{"compound": "BAl3Sb4", "space_group": "No. 25", "method": "LDA", "calculated band-gap energy [eV]": 0.00}
{"compound": "AlTh2", "space_group": "No. 140", "method": "GGA-PBEsol", "average DOS within approximately ±0.2 eV of the Fermi level [states/eV per atom]": 0.998, "G_Hill [GPa]": 30.52, "polycrystalline Young's modulus (Hill) [GPa]": 80.43, "C11 [GPa]": 105.3, "C12 [GPa]": 56.12, "C13 [GPa]": 62.83}
{"compound": "Ga2InLuO6", "space_group": "No. 164", "method": "SevenNet-l3i5 (machine-learned potential)", "formation energy from the elements [eV/atom]": -2.25}
{"compound": "Sc4AlN5", "space_group": "C2/m", "system": "-1% biaxial strain in the (010) plane", "method": "GGA-PBE", "mean atomic volume [Å^3/atom]": 10.8}
{"compound": "aluminum diboride", "space_group": "No. 191", "system": "+2.25% biaxial strain parallel to (10-10), zero out-of-plane strain", "method": "WC", "energy difference ΔE with respect to the unstrained lattice [meV/atom]": 12.45, "average in-plane stress (tensile positive) [GPa]": 9.652}
{"compound": "MoMnP2", "space_group": "P-3m1", "method": "GGA-PBEsol", "average DOS within approximately ±0.2 eV of the Fermi level [states/eV per atom]": 0.518, "average Fermi velocity [10⁵ m/s]": 3.792, "degree of spin polarisation around EF [%]": -1.25, "maximum local spin moment [Bohr magnetons]": 1.652}
{"compound": "NbTaLi2O6", "space_group": "No. 146", "method": "GGA-PBE", "calculated band-gap energy [eV]": 3.54}
{"compound": "cubic perovskite HgCsF3", "space_group": "No. 221", "method": "GW (G₀W₀@PBE)", "calculated smallest direct gap [eV]": 4.306}
{"compound": "GePb3C3Sn", "space_group": "No. 160", "method": "TPSS", "calculated band-gap energy [eV]": 0.00}
{"compound": "NiVSi", "space_group": "No. 216", "method": "WC", "average DOS within approximately ±0.2 eV of the Fermi level [states/eV per atom]": 1.332, "average Fermi velocity [10⁵ m/s]": 1.412, "degree of spin polarisation around EF [%]": 78.66, "maximum local spin moment [Bohr magnetons]": 0.728}
{"compound": "ZrSiC2", "space_group": "P3m1", "method": "PET-OMat-S+D3(BJ) (machine-learned potential)", "remark": "without LO-TO splitting", "maximum zone-center phonon frequency (no LO-TO splitting) [cm^-1]": 843}
{"compound": "NbLi3S2Te2", "space_group": "No. 35", "method": "GGA-PBE", "formation energy from the elements [eV/atom]": -0.86}
{"compound": "MgZn3O4", "space_group": "P3m1", "system": "-3% uniaxial strain along [0001], other dimensions held", "method": "GGA-PBEsol", "average nearest-neighbor distance ⟨dNN⟩ [angstrom]": 1.955, "minimum first-shell distance around Mg [angstrom]": 1.945, "longest Mg–neighbour distance in the first coordination sphere [angstrom]": 1.964}
{"compound": "SnKCsCl6", "space_group": "No. 216", "system": "ε_[001] = -2.4%, uniaxial", "method": "MS2", "mean atomic volume [Å^3/atom]": 30.1}
{"compound": "Ni2Co3Si10", "space_group": "No. 71", "method": "PET-OMat-S (machine-learned potential)", "remark": "without LO-TO splitting", "maximum zone-center phonon frequency (no LO-TO splitting) [cm^-1]": 387}
{"compound": "CoRh", "space_group": "No. 166", "system": "under 8 GPa pressure", "method": "GGA-PBEsol", "magnetic moment per atom [μ_B/atom]": 0.96}
{"compound": "alpha-silicon nitride", "system": "+0.5% (0001) biaxial strain", "experiment": "unstrained Si3N4 (P31c): optical gap = 5.6 eV (powder, diffuse reflectance edge)", "method": "r²SCAN", "calculated band-gap energy [eV]": 5.17}
{"compound": "VBiTe4", "space_group": "No. 12", "method": "GGA-PBEsol", "magnetic moment per atom [μ_B/atom]": 0.21}
{"compound": "BaCaBi", "space_group": "I4/mmm", "method": "GGA-PBE", "G_Hill [GPa]": 16.70, "polycrystalline Young's modulus (Hill) [GPa]": 40.40, "C11 [GPa]": 40.16, "C12 [GPa]": 2.26, "C13 [GPa]": 17.67, "C33 [GPa]": 73.11}
{"compound": "rhombohedral molybdenum disulfide", "method": "GW (G₀W₀@PBEsol)", "calculated band-gap energy [eV]": 1.13}
{"compound": "LiAg2Cl2Br", "space_group": "No. 156", "system": "-1.5% (0001) biaxial strain", "method": "GLLB-SC", "calculated band-gap energy [eV]": 3.58}
{"compound": "Al3GaO6", "space_group": "No. 146", "method": "GGA-PBEsol", "mean atomic volume [Å^3/atom]": 8.8}
{"compound": "Mn3RuO8", "space_group": "No. 6", "method": "MS2", "remark": "not the ground state", "average DOS within approximately ±0.4 eV of the Fermi level [states/eV per atom]": 0.173, "degree of spin polarisation around EF [%]": -1.56, "maximum local spin moment [Bohr magnetons]": 2.709}
{"compound": "MoCu2Li2S4", "space_group": "No. 121", "method": "PET-OMat-S (machine-learned potential)", "formation energy from the elements [eV/atom]": -0.55}
{"compound": "AuInCr4S8", "space_group": "F-43m", "system": "spins alternating (001) planes", "method": "PBE+rVV10L", "maximum local spin moment [Bohr magnetons]": 2.736}
{"compound": "PbSiCSn", "space_group": "Pmm2", "system": "+1% uniaxial strain along [010]", "method": "rev-vdW-DF2", "mean atomic volume [Å^3/atom]": 22.8}
{"compound": "lanthanum tantalate", "space_group": "No. 115", "system": "fixed LuTaO4 cell", "method": "AM05", "remark": "doubtful", "mh* (harmonic average over directions) [m₀]": 1.010}
{"compound": "Ba2SrHf3O9", "space_group": "Pmm2", "method": "vdW-DF-cx", "me* [m₀]": 0.46}
{"compound": "lead sulfide", "space_group": "No. 225", "system": "fixed PbSe cell", "experiment": "unstrained PbS (rocksalt, Fm-3m): smallest direct gap = 0.41 eV (300 K)", "method": "GW (G₀W₀@PBE)", "calculated smallest direct gap [eV]": 1.059}
{"compound": "magnesium", "space_group": "No. 225", "experiment": "Mg (A3, P63/mmc): shear modulus = 17.3 GPa (298 K); Mg (P63/mmc): Poisson's ratio = 0.29 (>99% pure); Mg (hexagonal, P63/mmc): Young's modulus = 45 GPa", "method": "PET-OMAD-S (machine-learned potential)", "G_Hill [GPa]": 16.63, "polycrystalline Young's modulus (Hill) [GPa]": 43.93, "C11 [GPa]": 54.34, "C12 [GPa]": 33.99, "C44 [GPa]": 23.12, "Poisson's ratio (Voigt–Reuss–Hill average)": 0.320}
{"compound": "NiInCo2", "space_group": "No. 65", "system": "fixed Co2PdNi cell", "method": "GGA-PBEsol", "average DOS within approximately ±0.2 eV of the Fermi level [states/eV per atom]": 1.327, "average Fermi velocity [10⁵ m/s]": 2.155, "degree of spin polarisation around EF [%]": -66.26, "maximum local spin moment [Bohr magnetons]": 1.158}
{"compound": "FeNaKF4", "space_group": "No. 107", "system": "ε_[001] = -2%, uniaxial", "method": "GGA-PBEsol", "maximum local spin moment [Bohr magnetons]": 3.216, "energy difference ΔE with respect to the unstrained lattice [meV/atom]": 1.477, "uniaxial stress (+ tensile, − compressive) [GPa]": -1.628}